* tetragonal Fe₅Ga (P4/mmm): PET-OMat-S (machine-learned potential) volume 12 Å³/atom
* tetragonal Ba₃Sc₂Cu₂O₅S₂ (I4/mmm), -1% (110) biaxial strain: MACE-MPA-0 (machine-learned potential) volume 17 Å³/atom
* tetragonal ZrAgGe (I4/mmm): PET-OMat-S (machine-learned potential) volume 19 Å³/atom
* Ti2Sn2SSe7 (P3m1): rev-vdW-DF2 volume 23 Å³/atom
* orthorhombic BaZn₂ (Imma): HSE volume 27 Å³/atom
* paraelectric BaAl₂O₄, uniaxial strain ∥ [0001]: +2.4%: PET-MAD-S 1.6 (machine-learned potential) volume 15 Å³/atom; vs measured: unstrained BaAl2O4 (P6322): volume = 14.88 Å³/atom (diffraction)
* Ag7In (Fm-3m): HSE volume 18 Å³/atom
* rhombohedral CrS₂ (R3m): DFT-LDA volume 15 Å³/atom
* triclinic C₆H₄F₄Br₂P₂ (P-1): r²SCAN+D3(BJ) volume 16 Å³/atom
* triclinic ordered Mg₀.₂Cd₀.₄Zn₀.₄O (P1), P1-ordered: GGA-PBEsol volume 13 Å³/atom
* tetragonal CaHgZnSi₂ (I-4m2): mBEEF volume 20 Å³/atom
* orthorhombic Pb₃O₄ (Pbam), uniaxial strain ∥ [100]: -0.5%: r²SCAN+rVV10 volume 16 Å³/atom; vs measured: unstrained Pb3O4 (P42/mbc): volume = 18.20 Å³/atom (293 K, diffraction)
* orthorhombic TiMo₇ (Cmmm): SevenNet-l3i5 (machine-learned potential) volume 16 Å³/atom
* monoclinic AlHfTi₂N₄ (P2/m): r²SCAN volume 10 Å³/atom
* L12 FePd3 (Pm-3m), at 5 GPa: r²SCAN-L volume 14 Å³/atom
* tetragonal LaCuSi (P4/nmm): GGA-PBEsol volume 20 Å³/atom; vs measured: LaCuSi (P63/mmc): volume = 21.41 Å³/atom (diffraction)
* NaLiSc2S4 (P3m1), at 4 GPa: PET-OMat-S (machine-learned potential) volume 18 Å³/atom
* Ti3IrNi3Si5 (R3m), +2% biaxial strain in the (0001) plane: r²SCAN volume 15 Å³/atom
* orthorhombic Na₄C₄P₃N (Fmm2), C2-ordered: GGA-PBEsol volume 21 Å³/atom
* rhombohedral ZnIn₂Se₄ (R3m), +1% (0001) biaxial strain: vdW-DF2 volume 31 Å³/atom; vs measured: unstrained ZnIn2Se4 (I-4): volume = 26.60 Å³/atom (diffraction)
* orthorhombic ordered Ga₀.₅Al₀.₅B₃N₄ (Pmm2), at a pressure of 1 GPa: r²SCAN+rVV10 volume 10 Å³/atom
* hexagonal PtAg₃ (P6₃/mmc), initial space group Cmcm: r²SCAN+SOC volume 18 Å³/atom
* orthorhombic Cu₂Se₃ (Immm): HSE volume 19 Å³/atom
* rhombohedral ordered In₀.₄Al₀.₆P (R3m), -2% (0001) biaxial strain: GFN1-xTB (tight binding) volume 23 Å³/atom
* ScHfLuTi5 (Amm2): GGA-PBEsol volume 19 Å³/atom
* rhombohedral Sc₂InB₂N₅ (R3m), at a pressure of 1.5 GPa: GGA-PBEsol volume 11 Å³/atom
* orthorhombic NaSr₂Pb₂B₃N₆ (Fmmm): SevenNet-l3i5 (machine-learned potential) volume 16 Å³/atom
* CoCu6Al7 (P2/m), +0.75% biaxial strain in the (001) plane: GGA-PBEsol volume 13 Å³/atom
* hexagonal CaAuP (P-6m2): PET-OMat-S (machine-learned potential) volume 21 Å³/atom; vs measured: CaAuP (P63/mmc): volume = 20.47 Å³/atom (diffraction)
* PuBi (Fm-3m): r²SCAN volume 34 Å³/atom
* orthorhombic Sr₂CrO₃H (Immm): HSE (remark: not the ground state) volume 13 Å³/atom
* tetragonal FePd₄Ni₄ (I4/mmm), +1.5% (110) biaxial strain: GGA-PBEsol volume 13 Å³/atom